compound; symmetry; system; functional; remark; result; observed
ScInO3; P6_3/mmc; neutral Sc(In), 30-atom supercell, elemental reference states; PBE; -; formation enthalpy -4.53 eV; -
RuNiCu2Al4; Cmmm; -; PBE; -; volume per atom 13.1 Å^3/atom; -
layered hexagonal aluminum nitride; P6_3/mmc; (10-10)-oriented surface, t_film = 5.7 Å; HSE06@PBE; -; electron affinity (EA) 2.94 eV; AlN (phase not stated): electron affinity = 1.9 eV (clean surface, approximate)
AgPtNi2Cd3Sn3; Pm; -; AM05; doubtful: it includes the strain energy of another functional's geometry; ΔE_mix vs. Pm Pt2Ni2Cd3Sn3 and Pm Ag2Ni2Cd3Sn3 2.276 meV atom⁻¹; -
Co4Al3Ga; Im-3m; -; PBE; -; "polycrystalline longitudinal sound velocity 6.774 km/s; speed of sound (shear waves, polycrystal) 3.843 km/s; Debye temperature ΘD from the average sound velocity 560.7 K"; -
Sc2Ge2S5; P-3m1; -; rev-vdW-DF2; -; formation energy -1.26 eV atom⁻¹; -
Ga4AlIn3Sb8; R3m; -; PBE; doubtful: it includes the strain energy of another functional's geometry; ΔE_mix vs. R3m GaAlSb2 and R3m GaInSb2 2.791 meV atom⁻¹; -
1T-HfS2; P-3m1; neutral S interstitial, under -1% of biaxial strain in the (0001) plane, 27-atom cell, Hf-rich; PBE+D3(BJ); -; formation enthalpy 4.30 eV; -
Li4Cl3Br; C2/m; -; PET-OMat-S (machine-learned potential); -; lowest optical phonon frequency at Γ (imaginary shown as negative) 84.64 cm-1; -
SrPbO3 (strontium plumbate); Imma; -; LAK; -; electron effective mass 0.44 m_0; -
MgZnO2; R-3m; Au(Zn), 1 in every 7 substituted; AM05; -; "cell spin magnetic moment 1 μ_B; max. atomic spin moment ms 0.465 μ_B"; -
rhombohedral Sb2Se3; R-3m; sheet, 2 layers; r2SCAN+rVV10; -; VBM depth below vacuum 5.27 eV; Sb2Se3 (orthorhombic, Pbnm setting, Pnma): ionisation energy = 5.13 eV ((100) face, XPS valence band edge and secondary electron cut-off)
Ga3Se2S; Cm; -; GLLB-SC; -; calculated minimum direct energy gap 1.830 eV; -
cubic hafnium oxide; -; -; HSEsol; -; calculated band gap Eg 5.34 eV; HfO2 (phase not stated): band gap = 5.8 eV (approximate)
tetragonal lanthanum dicarbide; I4/mmm; neutral V(La), 24-atom supercell, C-rich conditions; MACE-MPA-0 (machine-learned potential); -; formation enthalpy 5.00 eV; -
WGeSi; I4mm; In(Ge), 1 in every 9 substituted; PBEsol; -; electronic DOS in a window of about ±0.4 eV centered on the Fermi energy 0.222 states/eV per atom; -